Compound; Symmetry; Case; Method; Atomic volume [Å³/atom]; experiment
LiLaTa₂O₇; I4̄m2, #119; -; GGA-PBEsol; 13.4; -
NiAl₃; R3̄m, #166; -; MACE-MPA-0 (machine-learned potential); 14.5; -
CoFe₃B₂; Fmm2, #42; -; MACE-MPA-0 (machine-learned potential); 8.9; -
Hf₃N₄; I4̄3d, #220; -; SCAN; 15.0; -
VTaO₄; Cmmm, #65; +1.2% uniaxial strain along [001]; GGA-PBE; 11.3; -
TiFe; Pm3̄m, #221; at 2 GPa; PW91; 12.7; TiFe (Pm-3m) at ambient pressure: volume 13.18 Å³/atom (diffraction)
YInF₆; P4/mmm, #123; +0.75% biaxial strain in the (110) plane; r²SCAN; 19.3; -
AuAg₃In; R3m, #160; -3% biaxial strain in the (0001) plane; GGA-PBEsol; 17.3; -
HfZrS₄; P2/m, #10; -; PBE+D3(BJ); 21.7; -
MoSnS2Te2; P-6m2; at 1.5 GPa; LDA; 21.4; -
Sb2Se2Te; R-3m; +3% biaxial strain in the (0001) plane; LDA; 27.5; unstrained Sb2Se2Te (R3m): volume 28.79 Å³/atom (diffraction)
Sr2Cd4TlIn; R-3m; -; PET-OMAD-S (machine-learned potential); 25.7; -